formula & space group & case & method & cell volume per atom [A^3/atom] & observed \\
\hline
CsSbBSe3 & C2/m & - & r²SCAN+rVV10 & 30.4 & - \\
Hg3Au2S4 & P-1 & - & r²SCAN+rVV10 & 25.9 & - \\
NbRbTeO6 & Imma & - & DFT-r2SCAN & 15.2 & - \\
Tl4RhCs3 & P4/mmm & - & DFT-r2SCAN & 47.3 & - \\
VTiO3 & R3c & - & r²SCAN+U & 10.4 & - \\
CrFeCuO4 & Imma & - & r²SCAN+U & 10.4 & - \\
Os2SiO12P2 & C2/c & - & DFT-r2SCAN & 13.7 & - \\
Ga2IrLa & Cmcm & non-spin-polarized & DFT-r2SCAN & 20.4 & - \\
CdGe2P2 & P1 & - & DFT-r2SCAN & 22.6 & - \\
GaCuLa & Pnma & - & DFT-r2SCAN & 20.9 & - \\
Sm2Bi & P-62m & - & DFT-r2SCAN & 31.5 & - \\
MnMg2Ge2 & Cmcm & - & DFT-r2SCAN & 18.4 & - \\
Th7Na & Fm-3m & - & r²SCAN+rVV10 & 31.0 & - \\
RbPdPS4 & I4/mcm & - & DFT-PBE & 31.6 & - \\
Sc3RuC4 & Immm & - & DFT-PBE & 11.6 & volume 11.51 Å³/atom (293 K, diffraction) \\
VNaRb2O4 & I-4 & - & DFT-r2SCAN & 18.0 & - \\
SnCs & C2/c & - & DFT-r2SCAN & 49.4 & SnCs (I41/acd): volume 45.51 Å³/atom (295 K, diffraction) \\
SnLi2Cs2O4 & P-1 & - & DFT-r2SCAN & 18.1 & - \\
Al3Pt2Ca & P6/mmm & - & DFT-PBE & 18.2 & - \\
TcNbPbNaO6 & Cm & - & DFT-r2SCAN & 12.3 & - \\
Li7SbS2 & I41md & - & DFT-PBE & 16.6 & - \\
FeHfSi2 & Immm & - & DFT-r2SCAN & 14.0 & - \\
In4Ni9Sc3 & Pm-3m & - & DFT-r2SCAN & 14.5 & - \\
PbPd & Pm-3m & - & DFT-r2SCAN & 20.6 & - \\